{"compound": "LuTiRu₂", "space_group": "No. 225", "method": "rSCAN", "calculated energy band gap [eV]": 0.0}
{"compound": "Pt2Si", "space_group": "I4/mmm", "system": "at 2.5 GPa", "method": "r2SCAN+SOC", "calculated energy band gap [eV]": 0.0}
{"compound": "GeSiC₂", "space_group": "No. 115", "method": "revPBE", "calculated energy band gap [eV]": 1.6}
{"compound": "half-Heusler TiPdGe", "method": "DFT (LDA)", "calculated energy band gap [eV]": 0.8}
{"compound": "ceria (cerium(IV) oxide)", "system": "under biaxial strain of +0.75% in the (001) plane", "lab value": "unstrained CeO2 (fluorite, Fm-3m): band gap 3.25 eV (powder, diffuse reflectance)", "method": "HSEsol", "calculated energy band gap [eV]": 3.4}
{"compound": "RbYS₂", "space_group": "No. 166", "lab value": "RbYS2 (R-3m): band gap 4.04 eV (doped, band edge in photoluminescence excitation)", "method": "HSE06@PBE", "calculated energy band gap [eV]": 3.3}
{"compound": "NiAs-type vanadium monophosphide", "space_group": "No. 194", "method": "DFT-HSE06", "calculated energy band gap [eV]": 0.0}
{"compound": "PtRhCu₆", "space_group": "No. 187", "method": "DFT-PBE", "calculated energy band gap [eV]": 0.0}